Q: What does r²SCAN give for NaZr2BiTe2 (No. 166) (under an applied pressure of 3 GPa) (remark: without LO-TO splitting)?
A: The top optical phonon is 205 cm⁻¹.

Task: estimate the PBEsol result for HfZrAg (I4mm) (remark: without LO-TO splitting).
Answer: top optical phonon 187 cm⁻¹

In the lab, unstrained ZnTe (zinc blende, F-43m) shows a highest zone-centre phonon of 177 cm⁻¹ (single crystal, 300 K, off-resonance Raman).
Q: What does PBEsol give for zinc-blende ZnTe (shear strain of +2.25% between the [001] and [110] directions) (remark: without LO-TO splitting)?
A: The top optical phonon is 183 cm⁻¹.

Task: estimate the HSE06 result for MgAg2Cu (No. 139) (under biaxial strain of +2.4% in the (110) plane) (remark: without LO-TO splitting).
Answer: top optical phonon 234 cm⁻¹

Task: estimate the LDA result for Sc2CdGa (No. 225) (remark: without LO-TO splitting).
Answer: top optical phonon 224 cm⁻¹

Task: estimate the r²SCAN result for Zr2NiZn (No. 123) (remark: without LO-TO splitting).
Answer: top optical phonon 209 cm⁻¹

Q: What does HSE06 give for Ba2CoZnN (No. 123) (remark: without LO-TO splitting)?
A: The top optical phonon is 754 cm⁻¹.

Task: estimate the PET-OMat-S (machine-learned potential) result for In3GaAlN5 (R3m) (remark: without LO-TO splitting).
Answer: top optical phonon 737 cm⁻¹

Q: What does PET-OMat-S (machine-learned potential) give for KLiZnTe2 (I-4m2) (remark: without LO-TO splitting)?
A: The top optical phonon is 322 cm⁻¹.

Task: estimate the r²SCAN result for InGa3PBi3 (No. 156) (remark: without LO-TO splitting).
Answer: top optical phonon 304 cm⁻¹

Q: What does PBEsol give for Nb3TiC2N2 (No. 25) (remark: without LO-TO splitting)?
A: The top optical phonon is 701 cm⁻¹.

Q: What does r²SCAN give for Cr3Si (No. 225) (+1.6% strain along [001], no Poisson relaxation) (remark: doubtful; without LO-TO splitting)?
A: The top optical phonon is 351 cm⁻¹.